- FeNiB (space group Ima2), neutral B-on-Ni antisite defect (BNi), cell size N_atoms = 24: DFT (PBEsol) mean outward displacement of first-shell atoms from the defect site -0.031 Å, maximum displacement of a host atom from its unrelaxed position 0.221 Å
- Co3Ni2Si10 (space group P-1): rVV10 near-Fermi-level density of states (DOS, window half-width ≈ 0.4 eV) 0.206 states/eV per atom
- In5P2AsSb2 (space group R3m): DFT (PBEsol) volume per atom 30 Å³ per atom
- NiAl2 (space group Immm), (001) surface, 4.0 Å thin film: DFT (PBEsol) near-Fermi-level density of states (DOS, window half-width ≈ 0.2 eV) 0.760 states/eV per atom
- Cd2MgZnS3Te (space group Pm), Tl incorporated on the Cd sublattice (TlCd) (next to 3 S and 1 Te), 1/8 substitution: DFT-LDA (remark: doubtful: the moment doesn't fit the electron count, so bands are partly filled on this k-mesh) theoretical max. energy gap near EF 0.337 eV, theoretical highest occupied to lowest unoccupied eigenvalue gap 0.000 eV
- NiAs-type chromium monotelluride (space group P63/mmc): PET-OMat-S (machine-learned potential) volume per atom 23 Å³ per atom [experiment: volume 21.31 Å³/atom (diffraction)]
- PdSi (space group P4/nmm), (101) surface, 11.3 Å film: DFT-LDA (remark: doubtful) near-Fermi-level density of states (DOS, window half-width ≈ 0.2 eV) 0.373 states/eV per atom
- TiIrSi2 (space group P21/m): DFT (PBE) formation enthalpy -0.6 eV/atom
- ZnSe2O5 (space group Pbcn), neutral Se vacancy, 32-atom cell: DFT (PBEsol) net μ_spin per cell 1.942 μB, maximum atom-resolved spin moment 1.008 μB
- WZ aluminum arsenide: HSE06 hybrid DFT theoretical band gap 2.4 eV [experiment: AlAs (F-43m): band gap 2.15 eV (300 K)]
- Sc4InN5 (space group I4/m), Al incorporated on the In sublattice (AlIn), 1/4 substitution: r2SCAN meta-GGA a 7.143 Å, lattice parameter c 4.513 Å, avg. dopant–NN distance (6 neighbors) 2.176 Å, atomic volume change ΔΩ/Ω0 -1.743 %
- Hf2VSe6, sheet: DFT (PBEsol) (remark: doubtful: it includes the strain energy of another functional's geometry) formation enthalpy -1.0 eV/atom
- Cd3S2Se (space group P3m1), (11-20) surface, 8.5 Å thin film: GLLB-SC theoretical minimum vertical band gap 2.879 eV
- LiSr3IrO6 (space group R-3c): DFT-LDA (remark: doubtful: it includes the strain energy of another functional's geometry) formation enthalpy -2.6 eV/atom
- TiPdSi2 (space group Pmc21), (010) surface, 14.3 Å film: r2SCAN meta-GGA theoretical band gap 0.0 eV
- Al2PAs (space group P-4m2), Ge incorporated on the P sublattice (GeP), 1/8 substitution: LAK theoretical max. energy gap near EF 1.591 eV, theoretical highest occupied to lowest unoccupied eigenvalue gap 0.000 eV